| Formula | Symmetry | System | Functional | Remark | Result | experiment |
|---|---|---|---|---|---|---|
| Cu$_{2}$SnS$_{3}$ | Imm2 | -2% biaxial strain in the (001) plane | DFT-HSE06 | - | mean atomic volume 20.0 A^3/atom | unstrained Cu2SnS3 (Cc): volume 20.11 Å³/atom (diffraction) |
| Na$_{2}$MgHgF$_{6}$ | R3 | -0.5% uniaxial strain along [1-100] | G0W0+BSE | - | E$_{b}$^exc of the direct-exciton ground state 1.797 eV; lowest dipole-allowed exciton energy 4.974 eV; n(589 nm) with excitonic effects 1.523 | - |
| M-type LuTaO4 | C2/c | -2.4% biaxial strain in the (001) plane, other dimensions held | DFT-r2SCAN | - | nearest-neighbor distance averaged over all atoms 1.943 angstrom; minimum first-shell coordination distance d$_{min}$ of O 1.852 angstrom; maximum first-shell O–neighbour separation r$_{max}$ 1.944 angstrom | - |
| Ga$_{2}$SbS$_{4}$ | I4/m | - | MACE-MPA-0 (machine-learned potential) | - | isotropic shear modulus μ (Hill approximation) 14.71 GPa; Young's modulus E in the Hill approximation 33.14 GPa; C$_{11}$ 39.39 GPa; C$_{12}$ -9.02 GPa; C$_{13}$ 2.75 GPa; C$_{33}$ 74.51 GPa | - |
| CaBi$_{2}$S$_{2}$O$_{2}$ | Cm | - | DD-r2SCANH | - | computed E$_{gap}$ 2.10 eV | - |
| In5PN2Sb2 | C2/m | - | DFT-PBEsol | without LO-TO splitting | highest Γ-point phonon frequency 398 1/cm | - |
| Ta4AlGa3B4 | Cm | - | DFT-PBEsol | doubtful: it relaxed to a cell whose proportions differ from the given one's by over 8% | K$_{0}$ 202 GPa | - |
| HfSn$_{3}$SSe$_{7}$ | P3m1 | -2.4% biaxial strain in the (0001) plane | r2SCAN+D3(BJ) | - | strain energy 13.68 meV per atom; average in-plane stress (σ$_{xx}$ + σ$_{yy}$)/2 (tensile > 0) -3.724 GPa | - |
| LaCo$_{4}$Ga | Cmmm | - | DFT-r2SCAN | - | lattice parameter along the a axis 5.021 angstrom; cell parameter along the b axis 9.281 angstrom; lattice constant c 4.000 angstrom; density 7.918 g/cm3; nearest-neighbor distance averaged over all atoms 2.525 angstrom; Ga–neighbour distance averaged over the 8 closest atoms 2.664 angstrom | - |
| Mg$_{4}$Pd$_{3}$In | P4/mmm | - | vdW-DF-C09 | - | computed E$_{gap}$ 0.00 eV | - |
| ReFe$_{2}$In | Fm$\bar{3}$m | - | PBEsol+DMFT | - | largest long-lived d-shell local moment in the paramagnetic state 1.250 Bohr magnetons; largest equal-time local magnetic moment of any d shell 2.057 Bohr magnetons; quasiparticle mass renormalization 3.251 | - |
| LaYO4 | P1 | +4.5% biaxial strain in the (010) plane, other dimensions held | DFT-PBEsol | - | lowest q = 0 optical phonon frequency ν$_{opt}$ (minus sign if imaginary) 91.14 1/cm; mean electronic dielectric constant ε$_{∞}$ 4.240; n$_{∞}$ (orientational average) 2.059 | - |